C11: theory against experiment

### matlockite-type BaClF (P4/nmm)
| source | value | notes |
|---|---|---|
| HSE06 | 72.3 GPa | calculated |
| r²SCAN | 77 GPa | calculated |
| PBE0 | 72.5 GPa | calculated |
| expt. | 71.9 GPa | sound velocities |

### defect stannite HgIn2Te4
| source | value | notes |
|---|---|---|
| r²SCAN | 39.42 GPa | calculated |
| GGA-PBEsol | 41.2 GPa | calculated |
| LDA | 46.8 GPa | calculated |
| expt. | 43.1 GPa | defect stannite, single crystal, ultrasonic pulse superposition |

### CeRu4Sb12 (Im-3)
| source | value | notes |
|---|---|---|
| r²SCAN | 210 GPa | calculated |
| LDA | 230 GPa | calculated |
| GGA-PBE | 196 GPa | calculated |
| expt. | 155 GPa | filled skutterudite, single crystal, 4.2 K, ultrasonic phase comparison |
| expt. | 152 GPa | filled skutterudite, single crystal, 77 K, ultrasonic phase comparison |

### cubic EuF2
| source | value | notes |
|---|---|---|
| GGA-PBE | 111 GPa | calculated |
| LDA | 136 GPa | calculated |
| PBE0 | 119 GPa | calculated |
| expt. | 107.4 GPa | fluorite, single crystal, 300 K, ultrasonic |
| expt. | 121.6 GPa | fluorite, single crystal, 77 K, ultrasonic |

### CoTi (Pm-3m)
| source | value | notes |
|---|---|---|
| r²SCAN | 274 GPa | calculated |
| GGA-PBE | 257.4 GPa | calculated |
| GGA-PBEsol | 229.3 GPa | calculated |
| expt. | 203 GPa | rectangular parallelepiped resonance |

### cubic GaN
| source | value | notes |
|---|---|---|
| r²SCAN | 284.5 GPa | calculated |
| optB88-vdW | 236.6 GPa | calculated |
| LDA | 286.4 GPa | calculated |
| expt. | 285 GPa | 4.7 K, picosecond acoustics |

### hexagonal close-packed Os
| source | value | notes |
|---|---|---|
| GGA-PBE | 740 GPa | calculated |
| GGA-PBEsol | 798.2 GPa | calculated |
| LDA | 821 GPa | calculated |
| expt. | 749.5 GPa | single crystal, 300 K |

### CsCl-type CsI (Pm-3m)
| source | value | notes |
|---|---|---|
| GGA-PBEsol | 24.9 GPa | calculated |
| PBE0 | 21.9 GPa | calculated |
| GGA-PBE | 21.2 GPa | calculated |
| expt. | 24.46 GPa | CsCl type, single crystal, 298 K |
| expt. | 24.6 GPa | CsCl structure, 298 K, adiabatic |